DFT results

Formula, Symmetry, System, Functional, Remark, Volume [Å^3/atom], measured
Ti₃WGe₃Si₅, P2, -, r²SCAN, -, 14, -
ordered W₀.₂₅Mo₀.₇₅C, Pmm2, -, PBE, -, 10, -
Na₆BiSbO₈, P2, biaxially strained by -1.5% in the (100) plane, PBEsol, -, 12, -
B₂PN, P4̄m2, biaxially strained by -0.8% in the (001) plane, PBEsol, -, 9, -
ordered Cd₀.₈Hg₀.₂Te, Imm2, -, LDA, -, 33, -
ordered Sc₀.₂₅Al₀.₇₅N, Pm3̄m, -, PW91, -, 9, -
rock-salt ZnO, -, -, PBEsol, -, 10, "ZnO (P63mc): volume = 11.90 Å³/atom (293 K, diffraction)"
TiSi₂O₆, C222, pressurized to 3 GPa, PET-MAD-S 1.6 (machine-learned potential), -, 15, -
SnWSe₄, P2/m, pressurized to 3 GPa, optB88-vdW, -, 24, -
rock-salt AgBr, -, -, PET-MAD-S 1.6+D3(BJ) (machine-learned potential), -, 24, volume = 24.04 Å³/atom (diffraction)
Sn₃Sb₄, P6₃/m, pressurized to 1.5 GPa, PBEsol, doubtful: the cell's symmetry or starting geometry may have kept it from a lower structure, 27, -
TiTaW₆, Pmmm, biaxially strained by +1.6% in the (001) plane, r²SCAN, -, 16, -
TaNb2C3, Immm, +0.5% biaxial strain in the (001) plane, SevenNet-0 (machine-learned potential), -, 11, -
GaTa, Cmmm, -, MACE-MPA-0 (machine-learned potential), -, 17, -
In₂AlPAs₂, Cm, pressurized to 4.5 GPa, LDA, -, 23, -
AgCo₂Ni, P4mm, -, EAM (force field), -, 13, -
rutile TiO₂, -, -, PET-OMAD-S (machine-learned potential), -, 10, volume = 10.41 Å³/atom (diffraction)
AuAg₉InSn, P4mm, uniaxially strained by -2% along [001], PBEsol, -, 17, -
α-WO₃, P4/ncc, -, revPBE, -, 15, volume = 13.74 Å³/atom (diffraction)
NaLi5As2, P3m1, -, LDA, -, 17, -
Mn₃Ir, P6₃/mmc, uniaxially strained by +4.5% along [11̄00], SevenNet-0 (machine-learned potential), -, 12, -
Na₃NbO₈, I4̄2m, -, MACE-MPA-0 (machine-learned potential), -, 14, -
ZnIn₆GeN₈, P3m1, -, PBE, -, 15, -
TaWMo₂Se₈, Cm, uniaxially strained by +2.25% along [010], PBE+D3(BJ), -, 20, -
cubic CeO₂, -, -, PBEsol, -, 13, "volume = 13.18 Å³/atom (298 K, diffraction)"
RbYV₂O₆, P4/mmm, -, PBE, -, 11, -
GeSiO4, R-3m, -, SevenNet-l3i5 (machine-learned potential), -, 19, -
CoFe, P-6m2, -, WC, "doubtful: a missing or small moment may come from starting with too little spin, or none", 10, CoFe (Pm-3m): volume = 11.66 Å³/atom (diffraction)
RuCo₂NiSi₈, P4/mmm, -, PBE, -, 13, -
anatase HfO₂, -, -, PBE, -, 14, HfO2 (P21/c): volume = 11.53 Å³/atom (diffraction)
hexagonal ReB2, P63/mmc, at 6 GPa, r²SCAN, -, 9, ReB2 (P63/mmc) at ambient pressure: volume = 9.08 Å³/atom (diffraction)
Zn2SeTe, P-4m2, -, MACE-MPA-0 (machine-learned potential), -, 27, -